{"formula": "delta′-dititanium nitride", "xc": "GFN1-xTB (tight binding)", "volume [Å³/atom]": 12.2, "measured": "volume = 12.58 Å³/atom (diffraction)"}
{"formula": "Fe2Mn3V4O18", "sg": "P-1", "xc": "PBE+U", "volume [Å³/atom]": 11.4}
{"formula": "Pb3HfTi2O9", "sg": "P-3m1", "xc": "GGA-PBE", "volume [Å³/atom]": 13.3}
{"formula": "3C-carborundum", "xc": "r2SCAN+rVV10", "volume [Å³/atom]": 10.3, "measured": "volume = 10.35 Å³/atom (diffraction)"}
{"formula": "Ti2Ru3RhAl2", "sg": "P4/mmm", "xc": "PET-OMAD-S (machine-learned potential)", "volume [Å³/atom]": 13.7}
{"formula": "Cu4Zn4AsP3", "sg": "P-43m", "xc": "SevenNet-0 (machine-learned potential)", "volume [Å³/atom]": 15.6}
{"formula": "Cd6S3SeTe2", "sg": "P3m1", "case": "-1.5% uniaxial strain parallel to [11-20]", "xc": "Stillinger-Weber (force field)", "volume [Å³/atom]": 27.9}
{"formula": "LaNiBN", "sg": "P4/nmm", "case": "(100) in-plane biaxial strain of -1.5%", "xc": "PET-MAD-S 1.6 (machine-learned potential)", "volume [Å³/atom]": 12.7, "measured": "unstrained LaNiBN (P4/nmm): volume = 13.29 Å³/atom (diffraction)"}
{"formula": "GaInAsSb", "sg": "P3m1", "xc": "GGA-PBE", "volume [Å³/atom]": 29.9}
{"formula": "SiGe7", "sg": "P3m1", "case": "-3% uniaxial strain parallel to [0001]", "xc": "GGA-PBEsol", "volume [Å³/atom]": 22.1}
{"formula": "TiW2NbSi4", "sg": "Pmm2", "case": "+2.4% uniaxial strain parallel to [100]", "xc": "GGA-PBE", "volume [Å³/atom]": 15.4}
{"formula": "PdPtNi2", "sg": "P2/m", "xc": "SevenNet-0 (machine-learned potential)", "volume [Å³/atom]": 13.5}
{"formula": "Mn2Fe2PtNi5", "sg": "P4mm", "case": "-0.5% uniaxial strain parallel to [001]", "xc": "GGA-PBE", "volume [Å³/atom]": 12.2}
{"formula": "ZrNb5N6", "sg": "R32", "case": "(10-10) in-plane biaxial strain of +3%", "xc": "PET-MAD-S 1.6 (machine-learned potential)", "volume [Å³/atom]": 11.4}
{"formula": "SiSbAsO7", "sg": "P63", "case": "under 20 GPa", "xc": "r2SCAN+rVV10", "volume [Å³/atom]": 11.2}
{"formula": "ZrMoS4", "sg": "P2/m", "case": "at 8 GPa", "xc": "optB88-vdW", "volume [Å³/atom]": 17.6}
{"formula": "hexagonal gallium mononitride", "xc": "MS2", "volume [Å³/atom]": 11.8, "measured": "volume = 11.52 Å³/atom (diffraction)"}
{"formula": "orthorhombic germanium(II) sulfide", "case": "(100) in-plane biaxial strain of +2%", "xc": "rev-vdW-DF2", "volume [Å³/atom]": 21.6, "measured": "unstrained GeS (Pnma): volume = 20.48 Å³/atom (diffraction)"}
{"formula": "TaNiAl2", "sg": "I4/mmm", "case": "under 6 GPa", "xc": "PET-OMAD-S (machine-learned potential)", "remark": "doubtful: it relaxed to a cell whose proportions differ from the given one's by over 8%", "volume [Å³/atom]": 14.1}
{"formula": "HCdOF", "sg": "P63mc", "xc": "GGA-PBE", "volume [Å³/atom]": 12.9}
{"formula": "Ca2TiMnO6", "sg": "P4/mmm", "xc": "RPBE", "remark": "not the ground state", "volume [Å³/atom]": 11.5}
{"formula": "Cu2HgSiSe4", "sg": "I-4", "xc": "GGA-PBEsol", "volume [Å³/atom]": 22.1}
{"formula": "NbWHf2O8", "sg": "Cm", "xc": "GGA-PBEsol", "volume [Å³/atom]": 12.8}
{"formula": "K2PtSeS", "sg": "Pmmm", "case": "(001) in-plane biaxial strain of -2.4%", "xc": "PET-OMat-S (machine-learned potential)", "volume [Å³/atom]": 25.6}
{"formula": "L12 TiZn3", "sg": "Pm-3m", "case": "-1% uniaxial strain along [110]", "xc": "SevenNet-l3i5 (machine-learned potential)", "volume [Å³/atom]": 15.1, "measured": "unstrained TiZn3 (Pm-3m): volume = 15.20 Å³/atom (diffraction)"}
{"formula": "SnPbSi14", "sg": "P-42m", "xc": "LDA", "volume [Å³/atom]": 21.4}
{"formula": "K2Si4O9", "sg": "P-1", "case": "-2.4% uniaxial strain along [100]", "xc": "GGA-PBEsol", "volume [Å³/atom]": 15.7, "measured": "unstrained K2Si4O9 (P63/m): volume = 12.00 Å³/atom (diffraction)"}
{"formula": "dimolybdenum nitride", "sg": "I41/amd", "xc": "MACE-MPA-0 (machine-learned potential)", "volume [Å³/atom]": 12.3, "measured": "volume = 11.76 Å³/atom (diffraction)"}
{"formula": "Mg2CdZnSe4", "sg": "Pm", "case": "+1% uniaxial strain along [100]", "xc": "r2SCAN+D3(BJ)", "volume [Å³/atom]": 25.7}
{"formula": "MoSiC2", "sg": "P3m1", "case": "(0001) in-plane biaxial strain of -1.5%", "xc": "r²SCAN", "volume [Å³/atom]": 11.3}
{"formula": "cubic BaF2", "sg": "Fm-3m", "case": "-0.8% uniaxial strain along [111]", "xc": "PBE+D3", "volume [Å³/atom]": 20.2, "measured": "unstrained BaF2 (Fm-3m): volume = 19.86 Å³/atom (diffraction)"}
{"formula": "LuGaAl2O6", "sg": "Cm", "xc": "GGA-PBEsol", "volume [Å³/atom]": 10.8}